Calculated properties

| formula | space group | system | functional | remark | result | expt. |
|---|---|---|---|---|---|---|
| orthorhombic lanthanum gallate | - | - | SevenNet-0 (machine-learned potential) | - | formation energy -2.72 eV per atom | - |
| TiPd2Mg | P4/mmm | on the lattice of TiPd2Zn | PBEsol | doubtful: the k-mesh, or the interpolation on it, may be too coarse | density of states within about 0.2 eV of the Fermi level 0.870 states/eV per atom; mean Fermi velocity 3.045 10⁵ m/s | - |
| RuScLa<sub>2</sub>O<sub>6</sub> | Fm-3m | - | LDA | - | density of states within about 0.2 eV of the Fermi level 0.456 states/eV per atom; largest spin moment on one atom 0.002 μB | - |
| wurtzite AlN | P63mc | +0.8% uniaxial strain along [0001] | PET-OMat-S (machine-learned potential) | - | energy relative to the unstrained cell 0.672 meV/atom; uniaxial stress, positive in tension 2.630 GPa | - |
| TaNb3Sb4 | Pmm2 | - | PBE | - | volume 21.4 Å³ per atom | - |
| ordered InAs<sub>0.75</sub>P<sub>0.25</sub> | P-43m | uniaxial strain ε = +1.5% along [001] | AM05 | - | volume 28.1 Å³ per atom | - |
| ordered LiTa<sub>0.5</sub>Nb<sub>0.5</sub>O<sub>3</sub> | R-3 | +2% biaxial (0001) strain at constant perpendicular cell length | PBEsol | - | mean distance to the nearest neighbour 2.007 Å; shortest distance from Li to its first shell of neighbours 2.070 Å; longest distance from Li to its first shell of neighbours 2.070 Å | - |
| ordered Zr<sub>0.5</sub>Ti<sub>0.5</sub>I<sub>4</sub> | C2 | (100)-plane biaxial strain: -1.5% | r2SCAN+D3(BJ) | - | lattice constant a 13.62 Å; lattice constant b 8.151 Å; lattice constant c 6.916 Å; density 4.995 g/cm³; mean distance to the nearest neighbour 2.713 Å; shortest distance from I to its first shell of neighbours 2.573 Å | - |
| WMoN2 | P63/mmc | -0.8% biaxial strain in the (0001) plane | PET-MAD-S 1.6 (machine-learned potential) | - | volume 9.9 Å³ per atom | - |
| hexagonal zinc sulfide | - | initial structure: wurtzite | PBE | - | energy relative to the P63mc (form 1) structure 1.42 meV/atom | - |
| ordered Hf<sub>0.5</sub>Ti<sub>0.5</sub>Se<sub>2</sub> | P2<sub>1</sub>/m | - | PBEsol | - | volume 21.0 Å³ per atom | - |
| ordered CsSnCl<sub>1.5</sub>Br<sub>1.5</sub> | Pmm2 | +2.4% biaxial (001) strain at constant perpendicular cell length | r2SCAN | - | calculated smallest direct gap 1.438 eV | unstrained CsSnCl1.5Br1.5 (alloy, Pm-3m): band gap = 2.26 eV (diffuse reflectance) |
| Ni<sub>2</sub>Pt<sub>4</sub>Ge<sub>2</sub>Si | Amm2 | (001)-plane biaxial strain: -1% | PET-OMat-S (machine-learned potential) | - | volume 14.4 Å³ per atom | - |
| CoZnMn<sub>2</sub>Ge<sub>2</sub> | P-6m2 | - | PET-OMat-S (machine-learned potential) | - | formation energy -0.01 eV per atom | - |
| TaHfCSi | R3m | - | PET-OMat-S (machine-learned potential) | - | shear modulus (Hill average) 43.63 GPa; Young's modulus (Hill average) 121.0 GPa; elastic constant C11 262.3 GPa; elastic constant C12 124.2 GPa; elastic constant C13 135.8 GPa; elastic constant C33 290.9 GPa | - |
| Pt<sub>7</sub>Cu | Fm-3m | uniaxial strain ε = +0.5% along [110] | PBEsol | - | calculated band gap 0.00 eV | - |